HSE06+D3(BJ) predicts that C3H6S (space group P21/c, #14) has a theoretical smallest direct gap of 3.036 eV. DFT (LDA) predicts that MgSn2O3 (space group C2/m, #12) (-1% biaxial strain in the (001) plane) has a theoretical smallest direct gap of 2.012 eV. vdW-DF3-opt1 gives C8H9NS (space group P-1, #2) a theoretical smallest direct gap of 2.309 eV. DD-r²SCANH predicts that LiBaBiICl5 (space group P1, #1) has a theoretical smallest direct gap of 5.449 eV. DFT-HSE06 predicts that BaSn2O3 (space group C2/c, #15) has a theoretical smallest direct gap of 2.296 eV. r²SCAN+D3(BJ) predicts that C6H4S4 (space group P21/c) (at 3 GPa) has a theoretical smallest direct gap of 1.090 eV. DFT-HSE06 gives K2ZrTiO6 (space group Cm, #8) a theoretical smallest direct gap of 4.078 eV. DD-RSH-CAM gives CS2 (carbon disulfide) (space group Pnma, #62) a theoretical smallest direct gap of 6.094 eV. DFT-HSE06 predicts that YTlB2O6 (space group R-3, #148) has a theoretical smallest direct gap of 4.729 eV. evGW@r²SCAN gives C14H16Cl2N2O6 (space group P-1, #2) a theoretical smallest direct gap of 4.811 eV. DFT-HSE06 predicts that Ca2Cu2ZnO2S2 (space group I4/mmm, #139) has a theoretical smallest direct gap of 2.556 eV. GW (G0W0 from PBE) gives In3GaP4 (space group Amm2) a theoretical smallest direct gap of 1.150 eV. In the lab, In0.75Ga0.25P (P63mc) shows a band gap of 1.6 eV (nanostructure, 10 K, photoluminescence assigned to band-to-band emission). HLE17 predicts that romarchite (tin monoxide) (+1.2% shear strain between [001] and [110]) has a theoretical smallest direct gap of 2.682 eV. Measurements on unstrained SnO (P4/nmm) find a smallest direct gap of 2.27 eV. DFT-HSE06 predicts that KNa2YCl6 (space group R3) (-1.5% biaxial strain in the (0001) plane) has a theoretical smallest direct gap of 6.885 eV, an energy relative to the unstrained cell of 1.597 meV/atom and a mean in-plane stress, positive in tension of -0.487 GPa. r²SCAN+rVV10 predicts that InAlS2 (space group Pnma, #62) has a theoretical smallest direct gap of 1.466 eV. DFT-HSE06 gives Pb2AgCuS2F2 (space group P-4m2) a theoretical smallest direct gap of 2.627 eV and a hole mass (harmonic mean over directions) of 0.791 m_e. HSE12s predicts that Ag2HgSiSe3Te (space group Cm, #8) (+1.5% biaxial strain in the (010) plane) has a theoretical smallest direct gap of 0.879 eV. GW (G0W0 from HSE06) predicts that PbSiO4 (space group F-43m, #216) has a theoretical smallest direct gap of 4.495 eV. B3LYP predicts that PbCd3SeTe3 (space group Pmm2, #25) (-0.5% biaxial strain in the (001) plane) has a theoretical smallest direct gap of 2.622 eV. TPSS predicts that cubic barium titanate (space group Pm-3m, #221) has a theoretical smallest direct gap of 2.121 eV. In experiments on BaTiO3 (Pm-3m), the band gap is 3.41 eV (thermal gap from high-temperature equilibrium conductivity (above 600 C), conductivity minimum vs PO2). DFT-HSE06 predicts that Co4As4Te3Se (space group R3, #146) (on the lattice of Ir4As4Te3Se) has a theoretical smallest direct gap of 1.301 eV and a hole mass (harmonic mean over directions) of 0.265 m_e. DFT-r2SCAN predicts that SrSbO3 (space group C2/m, #12) has a theoretical smallest direct gap of 2.089 eV. revPBE0 predicts that Ge (germanium) (space group P43212, #96) (+1.5% biaxial strain in the (100) plane) has a theoretical smallest direct gap of 1.490 eV and a median energy of the optical transitions of 3.462 eV. evGW@r²SCAN predicts that Rb5AgO2S (space group P4/mmm) has a theoretical smallest direct gap of 3.617 eV. DFT (LDA) predicts that Li2ZnGeS4 (space group I-42m, #121) has a theoretical smallest direct gap of 2.048 eV. In the lab, Li2ZnGeS4 (β, monoclinic, Pc) shows a band gap of 3.49 eV. DFT-HSE06 predicts that HfTiGe2O8 (space group I-4) has a theoretical smallest direct gap of 4.343 eV and a median energy of the optical transitions of 9.634 eV. DFT-PBEsol predicts that CaZrNb2O8 (space group I-4m2, #119) has a theoretical smallest direct gap of 3.188 eV. DFT-HSE06 gives K2ScInO4 (space group P-6m2, #187) (+2% biaxial strain in the (0001) plane) a theoretical smallest direct gap of 3.762 eV, an energy relative to the unstrained cell of 8.841 meV/atom and a mean in-plane stress, positive in tension of 5.076 GPa. OFR2 gives 15R-silicon carbide (+0.8% uniaxial strain along [1-100]) a theoretical smallest direct gap of 3.271 eV. In experiments on unstrained SiC (cubic, F-43m), the smallest direct gap is 6.0 eV (300 K). DFT-HSE06 predicts that NaScRuH6 (space group F-43m, #216) has a theoretical smallest direct gap of 4.012 eV. GLLB-SC gives POF (space group P21, #4) a theoretical smallest direct gap of 6.693 eV. rev-vdW-DF2 gives AlB3N3P (space group P-6m2, #187) a theoretical smallest direct gap of 0.268 eV.